Simulation summary

compound, symmetry, system, expt., theory, remark, magnetization M [Bohr magnetons per atom]
NiCo6In, P4/mmm, on the lattice of NiCo6Al, -, DFT-PBEsol, -, 1.12
Fe5Co6In, Immm, -0.8% (001) biaxial strain, -, BEEF-vdW, -, 1.94
RhNi4, I4/mmm, -2% biaxial strain in the (001) plane, -, rVV10, -, 0.68
Gd2BiO2, I4/mmm, -, -, DFT-HSE06, -, 2.76
PdFeOTe, Pmmn, spins 90° spiral, -, DFT-HSE06, -, 0.00
CuZnP2O7, C2/m, -, -, DFT-r2SCAN, not the ground state, 0.09
MnFe2MgN, P4/mmm, -, -, SOGGA, -, 0.81
Np2Pt2Sn, P4/mbm, -, -, PBEsol+SOC, -, 1.21
Ti5Cr3C2N2, C2, keeping the Ti5Mo3C2N2 lattice, -, DFT-PBEsol, -, 0.08
VCrO2, R-3m, spins 120° spiral, -, DFT-PBEsol, -, 0.00
Mn4NiC2As, P-6m2, "+1.6% biaxial strain in the (11-20) plane, other dimensions held", -, DFT-HSE06, -, 1.46
Fe5Zn, Cmmm, -, -, DFT-PBEsol, -, 1.84
Mn2IrNi3Ga2, P-4m2, -, -, mBEEF, -, 1.15
full-Heusler Co2FeAl, -, -, "saturation moment per atom 1.323 μB (L2_1 Heusler, partly disordered, SQUID magnetometry)", r2SCAN+SOC, -, 1.25
Mn2Co3Si, P63/mmc, -, -, WC, -, 1.81
RbMgCrCl6, P312, -, -, DFT-PBEsol, -, 0.33
Fe2Rh5Pt, I4/mmm, "+3% equibiaxial strain in (001), other strain components zero", -, OFR2, -, 1.00
FeCo5Pd, R3m, -2.4% uniaxial strain along [11-20], -, DFT-r2SCAN, -, 1.73
MnPt5Sb, P4/mmm, keeping the MnCu5Sb lattice, -, DFT-HSE06, -, 0.67
Mo2WRu4Co, C2/m, keeping the Nb2WRu4Co lattice, -, DFT-PBEsol, -, 0.00
HfCrRuAl, F-43m, +1.6% (111) biaxial strain, -, rSCAN, -, 0.75
VS2, Fmm2, -, -, rev-vdW-DF2, -, 0.24
Ni, -, +1% (110) biaxial strain, "unstrained Ni (fcc, Fm-3m): saturation moment per atom 0.6 μB", PBEsol+SOC, -, 0.61
FeV2TeS5, Cm, keeping the FeNb2TeS5 lattice, -, DFT (LDA), -, 0.21